Computed values

With rev-vdW-DF2, we obtain for ordered Hf0.5Zr0.5VSe4 (space group P2/m, monoclinic) (under 1 GPa pressure) a net magnetic moment of 0.2 μB per atom. With hybrid DFT (HSE06), we obtain for Pb3H4Br2 (space group P-3m1, trigonal) a calculated smallest direct gap of 2.933 eV, a shear modulus (Hill average) of 5.42 GPa, a Young's modulus (Hill average) of 13.74 GPa, an elastic constant C11 of 38.90 GPa, an elastic constant C12 of 14.18 GPa and an elastic constant C13 of 2.89 GPa. Calculations on lead orthogermanate (Pb2GeO4) (space group I4/mmm, tetragonal) with WC yield a calculated smallest direct gap of 2.301 eV. Calculations on Y9Al3SO2 (space group P-3m1) (+1.5% uniaxial strain along [0001]) with hybrid DFT (HSE06) yield a calculated band gap of 0.0 eV. Calculations on Ta3W2Co (space group Cmmm, orthorhombic) with PET-OMat-S (machine-learned potential) yield a formation energy of -0.1 eV per atom. With SCAN, we obtain for Ti3Fe4Ga (space group P4/mmm, tetragonal) ((001)-plane biaxial strain: +4.5%) a reflectance at 589 nm of 56.59 %, a refractive index at 589 nm of 4.908, an extinction coefficient at 589 nm of 3.213, a refractive index at 193 nm of 1.143 and an extinction coefficient at 193 nm of 2.070. With MS-B86bl, we obtain for bcc hafnium a density of states within about 0.2 eV of the Fermi level of 1.812 states/eV per atom and a mean Fermi velocity of 4.155 10⁵ m/s. With PET-OMat-S (machine-learned potential), we obtain for SnZnS2 (space group P-3m1, trigonal) a lowest optical phonon at the zone centre (negative if imaginary) of -94.22 cm⁻¹. With r2SCAN-L, we obtain for Mg6Te5Se (space group C2/m, monoclinic) ([001]–[010] shear strain: +3.6%) a hole mass (harmonic mean over directions) of 0.377 m_e. Calculations on VSi3C4 (space group R3m) (on the lattice of NbSi3C4) with DFT (r2SCAN) yield a net magnetic moment of 0.1 μB per atom. With DFT (r2SCAN), we obtain for ordered SnS0.4Se0.2Te0.4 (space group C2/m, monoclinic) a mean distance from the Sn site to its 6 nearest neighbours of 3.044 Å. With PET-OMAD-S (machine-learned potential), we obtain for Zr5Si4 (space group R-3m, rhombohedral) ((0001)-plane biaxial strain: +2.25%) a volume of 20 Å³ per atom. Calculations on B20 MnSi (space group P213) (+1% biaxial strain in the (110) plane) with DFT-PBEsol yield a volume of 11 Å³ per atom. Experimentally, unstrained MnSi (P213) has a volume of 11.82 Å³/atom (diffraction). With rev-vdW-DF2, we obtain for GeBiSbTe4 (space group Cm) a calculated band gap of 0.3 eV. Experiment gives GeBiSbTe4 (trigonal, R-3m) a band gap of 0.2 eV. Calculations on In6C3N2 (space group R-3m, rhombohedral) with DFT-PBEsol yield an elastic constant C33 of 185.1 GPa, an elastic constant C44 of 46.81 GPa, a Poisson's ratio (Hill average) of 0.308, a longitudinal speed of sound in a polycrystal of 5.077 km/s, a transverse speed of sound in a polycrystal of 2.674 km/s and an elastic Debye temperature of 350.3 K. Calculations on Y3Pt2Ag3 (space group P-62m, hexagonal) with DFT-PBEsol yield a volume of 21 Å³ per atom. Calculations on cubic PuAl3 ((001)-plane biaxial strain: +3%) with DFT (LDA) yield a density of states within about 0.4 eV of the Fermi level of 1.132 states/eV per atom, an energy relative to the unstrained cell of 18.21 meV/atom and a mean in-plane stress, positive in tension of 4.922 GPa. With DFT-PBEsol, we obtain for CoCu4 (space group P42/m, tetragonal) a density of states within about 0.4 eV of the Fermi level of 0.744 states/eV per atom, a spin polarisation near the Fermi level of -55.25 % and a largest spin moment on one atom of 1.338 μB. Calculations on Fe5Ni4Si3 (space group Imm2) (Imm2 order with 67% unlike pairs) with N12 yield a density of states within about 0.4 eV of the Fermi level of 0.916 states/eV per atom, a spin polarisation near the Fermi level of -44.68 % and a largest spin moment on one atom of 2.410 μB. Calculations on Ca2Ir4InSi3 (space group P-4m2, tetragonal) with DFT-PBEsol yield a bulk modulus of 156 GPa. With DFT (r2SCAN), we obtain for vanadium (V) (space group Pm-3n, cubic) a density of states within about 0.2 eV of the Fermi level of 1.146 states/eV per atom. Calculations on FeSi (space group Pm-3m) with DFT (r2SCAN) yield a volume of 10 Å³ per atom. With DFT-PBEsol, we obtain for GeTe5 (space group Cmcm) a calculated band gap of 0.0 eV. Calculations on RhRu7 (space group P-6m2, hexagonal) (under 10 GPa pressure) with DFT (r2SCAN) yield a volume of 14 Å³ per atom.